We ran DFT-LDA on a vanadium-on-Mo substitution in MoTiTe₄ (space group No. 187) (site fraction 1/4) and found that its average DOS within approximately ±0.4 eV of the Fermi level is 0.576 states/eV per atom. We ran DFT (PBEsol) on the (110) surface of CdPdO2 (space group Pmna) (3.5 Å film) and found that its ionization energy is 5.50 eV. We ran MACE-MPA-0 (machine-learned potential) on a neutral Si-on-Ti antisite defect (SiTi) in TiSi (space group No. 65) (Ti-rich environment, 32 atoms per supercell) and found that its formation energy E_f is 2.45 eV. We ran r2SCAN meta-GGA on a (110)-oriented film of CeTe (approx. thickness 8 Å, Bi instead of the outermost Ce) (remark: doubtful) and found that its average DOS within approximately ±0.2 eV of the Fermi level is 0.704 states/eV per atom and its DOS spin polarization near EF is 49.89 %. We ran DFT (PBEsol) on a neutral Al vacancy (VAl) (site 2 of 3) in Al₃GaN₄ (space group No. 31) (pure-element reservoirs, 32-atom supercell) and found that its formation energy E_f is 8.80 eV. We ran DFT-LDA on the (010) surface of AlIn₂As₂Sb (space group No. 44) (8.7 Å thick) and found that its electron affinity (EA) is 4.19 eV. We ran rev-vdW-DF2 on TiZrHf₂N₄Br₄ (space group No. 42) (remark: doubtful) and found that its conduction-band effective mass is 0.50 m_e. We ran DFT (PBEsol) on a (110) film of FeCo (about 8 Å thick, with Ni for the outermost Co) and found that its magnetic moment per atom is 2.07 Bohr magnetons per atom. When Ca₂Sr₂SiGe (space group No. 31) is calculated with r2SCAN+rVV10, the calculated minimum direct band gap is 0.670 eV. We ran DFT (PBEsol) on TaTi₂Ge₃ (space group No. 13) and found that its E_form is -0.31 eV atom⁻¹. We ran r2SCAN+D3(BJ) on the (11-20) surface of AgInSn (space group P3m1) (6.9 Å film) (remark: doubtful: it includes the strain energy of another functional's geometry) and found that its surface energy σ is 0.59 J/m2. We ran rVV10 on a neutral N vacancy (VN) (site 1 of 2) in BN (space group No. 187) (48-atom supercell) and found that its average outward movement of the atoms coordinating the defect site is -0.094 angstrom and its maximum host-atom displacement is 0.094 angstrom. When Si₂GeSn (space group No. 160) is calculated with HSE06 hybrid DFT, the calculated Eg is 0.56 eV. When the (100) surface of NbYO₄ (space group No. 4) (10.4 Å thick) is calculated with DFT (PBE), the average distance from each atom to its closest neighbor is 1.996 angstrom, the film thickness t from the outermost nuclear positions is 9.697 angstrom and the shortest interatomic distance d_min is 1.825 angstrom. When In₂Zn₄AgCuSe₈ (space group No. 38) is calculated with optB88-vdW, the reciprocal of the direction-averaged inverse hole effective mass is 0.120 m_e. When a neutral W-on-Mo antisite defect (WMo) in MoWS₃Se (space group No. 156) (pure-element reservoirs, 24-atom supercell) is calculated with SevenNet-0+D3(BJ) (machine-learned potential), the formation energy E_f is 0.14 eV. When an isolated sheet of Td-WTe₂ (N = 2 layers) is calculated with PBE+D3(BJ) (remark: doubtful: the result may have an error that comes from the set-up or the analysis), the work function is 4.39 eV. Experimentally, WTe2 (Pmn21) has a work function of 4.9 eV ((001) face, laser ARPES). When Ge₂SSe (space group No. 11) is calculated with GLLB-SC, the reciprocal of the direction-averaged inverse hole effective mass is 0.529 m_e. We ran DFT (PBE) on GaAl3PSbAs2 (space group Amm2) and found that its calculated Eg is 0.65 eV. When Ga₂AlInO₆ (space group No. 146) is calculated with DFT (PBEsol), the atomic volume is 10.1 Å³ per atom. We ran PBE+D3 on a N-on-O substitution (NO) (site 2 of 3) in thortveitite-type In₂Si₂O₇ (14.3% N substitution) and found that its total magnetic moment per cell is 1 μB and its largest atomic spin magnetic moment is 0.738 μB. We ran DFT (PBE) on a neutral Cd vacancy in CdZnO2 (space group P3m1) (36-atom cell) and found that its total magnetic moment per cell is 1.908 μB and its largest atomic spin magnetic moment is 0.263 μB. We ran DFT (PBEsol) on an O-on-N substitution (ON) in ZrTaCN (space group No. 123) (site fraction 1/8) and found that its lattice constant a is 3.171 angstrom, its lattice parameter c is 4.541 angstrom, its average of the 6 shortest interatomic distances from the doping site is 2.338 angstrom and its ΔV_atom/V_atom is 0.250 %. When a neutral Na vacancy (14-fold site) in NaPt3B (space group P6/mmm) (30-atom cell) is calculated with AM05, the average DOS within approximately ±0.4 eV of the Fermi level is 0.301 states/eV per atom. When SnPbSeS (space group No. 5) is calculated with DFT-LDA, the density is 7.096 g/cm^3, the average distance from each atom to its closest neighbor is 2.831 angstrom, the lattice constant a is 8.294 angstrom, the b is 8.391 angstrom, the lattice parameter c is 7.175 angstrom and the β (conventional cell) is 125.0 deg. When Si₅C₄Sn (space group No. 1) is calculated with BLYP, the average DOS within approximately ±0.4 eV of the Fermi level is 0.073 states/eV per atom. When Si₂GeO₆ (space group No. 21) is calculated with rigid-ion Morse (force field), the atomic volume is 14.9 Å³ per atom. When the (110) surface of Heusler SnAg₂Li (4.6 Å thick) is calculated with DFT (PBEsol), the work function is 3.98 eV. We ran MACE-MPA-0 (machine-learned potential) on ZnMgO₂ (space group No. 123) and found that its atomic volume is 9.9 Å³ per atom. When the (010) surface of Cu₃AgPt₂ (space group No. 38) (7.4 Å thick) is calculated with DFT (PBEsol), the work function is 4.89 eV. When the (010) surface of SrCl₂ (space group No. 58) (13.3 Å thick) is calculated with DFT (PBE), the ionization energy is 7.53 eV. When Mn₂CeGe₂ (space group No. 139) is calculated with DFT (PBEsol), the atomic volume is 16.5 Å³ per atom.